Simulation summary

With HSE06, we obtain for monoclinic Bi₄SSeTe₄ (C2/m) a calculated smallest direct gap of 0.435 eV. Calculations on monoclinic Cr₃WMo₂N₆ (Cm) (uniaxial strain ∥ [010]: -3%) with SevenNet-l3i5 (machine-learned potential) yield an E(ε) − E(0) of 9.396 meV per atom and an applied uniaxial stress (σ > 0 for tension) of -11.48 GPa. Calculations on tetragonal ScInN₂ (P4/mmm) (uniaxial strain ∥ [001]: +2%) with PBE yield a V/N of 12.6 A^3/atom. Calculations on tetragonal LaOBiS₂ (uniaxial strain ∥ [110]: +0.75%) with PET-MAD-S 1.6+D3(BJ) (machine-learned potential) yield a V/N of 22.5 A^3/atom. Calculations on trigonal In₃GaSe₃S (P3m1) ([11̄00], [0001] shear strain component = +2.25%) with r2SCAN+D3(BJ) yield an average nearest-neighbour interatomic distance of 2.568 angstrom, a d_min(In–first shell) of 2.533 angstrom and a longest center-to-vertex distance in the In coordination polyhedron of 2.786 angstrom. Calculations on BaCaSn2O6 (Fm-3m) with MACE-MPA-0 (machine-learned potential) yield an enthalpy of formation of -2.27 eV per atom. Calculations on tetragonal Pb₂HgSn₂Te₅ (P4mm) (external pressure of 1 GPa) with r2SCAN+rVV10 yield a density of states within about 0.2 eV of the Fermi energy of 0.267 states/eV per atom. Calculations on tetragonal RhPd (P4/mmm) (uniaxial strain ∥ [110]: -2.4%) with rVV10 yield a calculated energy band gap of 0.00 eV. With r²SCAN, we obtain for monoclinic Mg₄ZrSnO₈ (P2/m) (ε_biax = +4.5% in the (001) plane) a longest center-to-vertex distance in the Mg coordination polyhedron of 2.542 angstrom and an ε_⊥ (normal to the (001) plane) of -2.923 %. Calculations on hexagonal HgZnSe₂ (P6₃mc) with LDA (remark: without LO-TO splitting) yield a maximum zone-center phonon frequency (no LO-TO splitting) of 236 cm-1. Calculations on rock-salt zirconium carbide (Fm3̄m) (+4.5% strain along the [001] axis, no transverse cell relaxation) with LDA yield a density of states within about 0.2 eV of the Fermi energy of 0.153 states/eV per atom, a ⟨v_F⟩ of 5.530 10⁵ m/s, an E(ε) − E(0) of 35.74 meV per atom and an applied uniaxial stress (σ > 0 for tension) of 18.84 GPa. Calculations on cubic CaTiO3 (Pm-3m) with SevenNet-l3i5 (machine-learned potential) yield a V/N of 11.8 A^3/atom. Measurements on CaTiO3 (Pnma) find a volume of 11.18 Å³/atom (diffraction).